Simulation summary

Crystal	Space group	Method	Result	experiment
barium gallium telluride BaGa₂Te₄	Cccm, orthorhombic	DFT-HSE06	theoretical min. direct gap 1.41 eV	-
lithium cobalt sulfide LiCo₃S₈	R3̄, rhombohedral	DFT-r2SCAN	maximum atomic magnetic moment μ_max 0.78 μB; saturation magnetic polarisation Js 0.13 T; magnitude of the spin polarisation P at the Fermi energy 100 %; energy of the lowest non-ferromagnetic order relative to the ferromagnetic state 29 meV per magnetic atom	-
sodium nickel hydride Na₃NiH₅	P4/nmm, tetragonal	DFT-PBE	net spin moment 0.00 μ_B/atom	-
LiCuMn3O12	P1	DFT-PBE	E_f -1.20 eV/atom	-
TiCl3	P-1	DFT-PBE	atomic volume 27.4 Å³ per atom	TiCl3 (R-3): volume = 24.04 Å³/atom (diffraction)
Cs₃Mo₂HBr₈	Cm, monoclinic	r2SCAN+U+rVV10	calculated density 4.44 g/cc; formation energy with respect to competing phases 43 meV per atom	-
lithium beryllium phosphide LiBeP	P4/nmm, tetragonal	DFT-r2SCAN	atomic volume 13.0 Å³ per atom	volume = 13.15 Å³/atom (diffraction)
RbGaBr4	Pnma	HSEsol	theoretical bandgap energy 4.66 eV	-